{"formula": "Mo2SiSe4S2", "sg": "P-3m1", "xc": "r2SCAN+rVV10", "compression modulus [GPa]": 49}
{"formula": "tetragonal Cu2Nb3Ti2", "sg": "I4/mmm, tetragonal", "xc": "r2SCAN meta-GGA", "formation energy from the elements [eV/atom]": -0.1}
{"formula": "rhombohedral CNTi2", "sg": "R-3m, rhombohedral", "xc": "r2SCAN meta-GGA", "G [GPa]": 208, "elastic modulus [GPa]": 501, "observed": "CNTi2 (alloy, Fm-3m): Young's modulus = 430 GPa (sound velocity)"}
{"formula": "RhCu3Be4", "sg": "Im-3m", "xc": "r2SCAN meta-GGA", "formation energy from the elements [eV/atom]": -0.3}
{"formula": "rhombohedral Th2Zn17(0001)", "sg": "R-3m, rhombohedral", "case": "same orientation, cut at a different position", "xc": "r2SCAN meta-GGA", "surface energy γ [J/m²]": 1.3}
{"formula": "orthorhombic CeN2Ti", "sg": "Pnma, orthorhombic", "case": "double counting: following, bands: r2scan, kelvin: 600, wavelength: 5000", "xc": "r2SCAN+DMFT at 600 K with no U on the anions and no 4f levels on trivalent Ce", "PM-phase bandgap E_g in the DMFT calculation of optical spectra [eV]": 0.0, "DMFT reflectance at 5000 nm [%]": 87, "flat-surface solar absorptivity calculated by DMFT [%]": 62, "DMFT luminous transmittance of a 10 nm thick metallic film [%]": 49}
{"formula": "monoclinic N2O9Ti7", "sg": "C2/m, monoclinic", "xc": "r2SCAN meta-GGA", "formation energy from the elements [eV/atom]": -2.9}
{"formula": "trigonal Ag3In2Y", "sg": "P-3m1, trigonal", "xc": "r2SCAN meta-GGA", "average volume per atom [Å³ per atom]": 21}
{"formula": "Si3C4P", "sg": "P-43m", "xc": "time-dependent LDA", "main EELS peak energy (TDDFT) [eV]": 23.2}
{"formula": "cubic BiCoZr", "sg": "F-43m, cubic", "xc": "Boltzmann equation in r2SCAN", "coherence fraction κ_C/(κ_P + κ_C) at 300 K from r2SCAN BTE calculations [%]": 0.48, "lattice thermal conductivity anisotropy ratio κ_max/κ_min at 300 K (BTE, r2SCAN)": 1.00, "κ_lat along the lowest-conductivity axis (T = 300 K, BTE, r²SCAN) [W/m-K]": 17.20, "mean relative phonon linewidth at 300 K (BTE, r2SCAN) [%]": 0.50, "orientation-averaged phonon thermal conductivity at 300 K from r²SCAN Boltzmann transport calculations [W/m-K]": 17.20, "observed": "thermal conductivity = 9 W/(m K) (polycrystal, 295 K, less the electrons' part)"}
{"formula": "santarosaite (copper(II) metaborate)", "xc": "r2SCAN+U", "remark": "the magnetic order is undecided", "net magnetization [μB per atom]": 0.1}
{"formula": "CdSiP2", "sg": "I-42d", "case": "carriers: holes", "xc": "a thermal average over PBEsol's bands (fitted to HSE06's, with spin-orbit coupling)", "hole transport effective mass m*_σ from HSE06 bands [m_0]": 0.463}
{"formula": "hexagonal Cl8K6Mg", "sg": "P63/mmc, hexagonal", "xc": "r2SCAN meta-GGA", "formation energy from the elements [eV/atom]": -2.2}
{"formula": "trigonal HfNiPtSn2Ti", "sg": "P3m1, trigonal", "case": "temperature: 300", "xc": "Boltzmann equation in PET-MAD, on a structure that the potential relaxed and DFT didn't", "ratio of coherences' conductivity κ_C to total lattice thermal conductivity at 300 K (Boltzmann equation, machine-learned force field) [%]": 1.87, "τ_4ph⁻¹/τ_tot⁻¹ for heat-carrying phonons at T = 300 K (machine-learned potential, Boltzmann equation) [%]": 3.8, "phonon mean free path at 50% cumulative lattice thermal conductivity at 300 K (BTE, machine-learning potential) [nm]": 56.3, "BTE-calculated a-axis lattice thermal conductivity κ_L at T = 300 K using a machine learning potential (MLP) [W/m-K]": 8.14, "κ_L along b at 300 K (BTE, MLIP) [W/m-K]": 8.14, "κ_L,c(300 K) from MLIP + phonon BTE [W/m-K]": 5.15}
{"formula": "La6Y5ScO18", "sg": "P21/c", "xc": "r2SCAN meta-GGA", "ρ [g/cc]": 5.96, "decomposition energy ΔE_d (compound minus competing phases) [meV/atom]": 21, "atomization energy per atom [eV/atom]": 7.08}
{"formula": "hexagonal AlCu3O6Sc2", "sg": "P63/mcm, hexagonal", "xc": "r2SCAN+U", "calculated VBM–CBM gap [eV]": 2.8}